Simulation summary

| Crystal | Space group | Case | Functional | Remark | Result | expt. |
|---|---|---|---|---|---|---|
| Hf4Nb4MgIn | Cmmm | - | PET-OMat-S (machine-learned potential) | - | mean atomic volume 20.5 Å³/atom | - |
| Mg₂La₂Ag₂SiGe₃ | C2, no. 5 | - | r2SCAN meta-GGA | - | mean atomic volume 21.2 Å³/atom | - |
| MgZrN₂ | R3̄m, no. 166 | -1% biaxial strain in the (0001) plane | HSE06 hybrid DFT | - | theoretical direct band gap 3.087 eV | - |
| A15 V₃Ir | - | +3% uniaxial strain along [001] | WC | - | DOS near EF (about ±0.2 eV) 0.700 states/eV per atom; E_strained − E_unstrained 14.29 meV/atom; uniaxial tensile stress (negative in compression) 11.16 GPa | - |
| BaCaAu₂Ag₂ | P3̄m1, no. 164 | at 4 GPa | GGA-PBEsol | without LO-TO splitting | top zone-centre optical mode 196 1/cm | - |
| Mg2In3GaO8 | R-3m | on the lattice of Cd2In3GaO8 | EV93 | - | theoretical direct band gap 2.115 eV | - |
| Ba₃In₂O₆ | I4/mmm, no. 139 | -2% biaxial strain in the (110) plane | r2SCAN meta-GGA | - | out-of-plane strain ε⊥ for the (110) orientation 1.268 % | - |
| scheelite calcium tungstate | - | - | RS-DDH | - | theoretical direct band gap 6.715 eV | - |
| chalcopyrite AgInSe2 | I-42d | -1.5% uniaxial strain along [110] | GAM | - | mean atomic volume 30.8 Å³/atom | unstrained AgInSe2 (I-42d): volume 27.00 Å³/atom (diffraction) |
| Pb₆S₂Se₃Te | P2/m, no. 10 | - | HSE06 hybrid DFT | - | theoretical VBM–CBM gap 0.77 eV | - |
| Ag₂Al | C2/m, no. 12 | - | r2SCAN meta-GGA | - | lattice parameter a 10.39 Å; cell parameter along the b axis 2.945 Å; length of lattice vector c 6.783 Å; mass per unit volume 8.108 g cm⁻³; average nearest-neighbor distance 2.787 Å; conventional unit cell angle β 106.6 degrees | Ag2Al (Mg type (hP2), P63/mmc): density 8.12 g/cm³ |
| BaPd2Sn2 | C2/m | +0.8% uniaxial strain along [100] | GGA-PBEsol | without LO-TO splitting | top zone-centre optical mode 186 1/cm | - |
| HfTi₂SiC₄ | P3m1, no. 156 | +1.6% biaxial strain in the (0001) plane | GGA-PBEsol | - | E_strained − E_unstrained 4.501 meV/atom; mean in-plane stress σ∥ (positive = tensile) 3.444 GPa | - |
| LuC₃O₆H₃ | R3m, no. 160 | - | DD-RSH-CAM | - | theoretical VBM–CBM gap 8.26 eV | - |
| Cd₂Zn₃Se₃Te₂ | R3m, no. 160 | -1% biaxial strain in the (11-20) plane | HISS+SOC | - | theoretical VBM–CBM gap 0.99 eV | - |
| Ba₂V₂Se₂OF₂ | I4/mmm, no. 139 | - | r2SCAN meta-GGA | not the ground state | highest spin moment of any atom 2.355 Bohr magnetons | - |